DFT results

GFN1-xTB (tight binding) gives NiCoSi4 (space group P4/mmm) (ε_biax = -4.5% in the (001) plane) (remark: without LO-TO splitting) a highest optical phonon frequency at Γ of 375 cm^-1.
DFT (PBE) predicts that ZnLaSrSbO6 (space group F-43m) (remark: doubtful; without LO-TO splitting) has a highest optical phonon frequency at Γ of 749 cm^-1.
PET-MAD-S 1.6 (machine-learned potential) predicts that Rb3Na2Br5 (space group I4/mmm) (remark: without LO-TO splitting) has a highest optical phonon frequency at Γ of 157 cm^-1.
PET-MAD-S 1.6+D3(BJ) (machine-learned potential) gives ScBiN2 (space group C2/m) (remark: without LO-TO splitting) a highest optical phonon frequency at Γ of 542 cm^-1.
rev-vdW-DF2 predicts that rock-salt NbC (space group Fm-3m) (remark: without LO-TO splitting) has a highest optical phonon frequency at Γ of 518 cm^-1. When it is measured, the zone-centre TO phonon is 17 THz (zone-centre optical mode, TO and LO not distinguished).
DFT (PBE) gives cubic double perovskite WZnSr2O6 (pressure: 4 GPa) (remark: without LO-TO splitting) a highest optical phonon frequency at Γ of 859 cm^-1. Experimentally, WZnSr2O6 (P21/c) at ambient pressure has a highest zone-centre phonon of 855 cm⁻¹ (powder, Raman).
MEAM (force field) gives NiFe2Cr2 (space group Fmm2) (remark: without LO-TO splitting) a highest optical phonon frequency at Γ of 268 cm^-1.
MACE-MPA-0 (machine-learned potential) predicts that Hf2Mo3N5 (space group I4/mmm) (remark: without LO-TO splitting) has a highest optical phonon frequency at Γ of 580 cm^-1.
DFT (PBEsol) gives Ge (space group P43212) (+2.4% uniaxial strain along [110]) (remark: without LO-TO splitting) a highest optical phonon frequency at Γ of 278 cm^-1. When unstrained Ge (diamond, Fd-3m) is measured, the highest zone-centre phonon is 300.6 cm⁻¹ (Raman).
MACE-MPA-0 (machine-learned potential) predicts that ZnMg6S7 (space group R-3m) (remark: without LO-TO splitting) has a highest optical phonon frequency at Γ of 397 cm^-1.
MACE-MPA-0 (machine-learned potential) gives Ga2V (space group P6_422) (remark: without LO-TO splitting) a highest optical phonon frequency at Γ of 228 cm^-1.
DFT (PBE) gives ZnCdSeTe (space group P3m1) (remark: without LO-TO splitting) a highest optical phonon frequency at Γ of 215 cm^-1.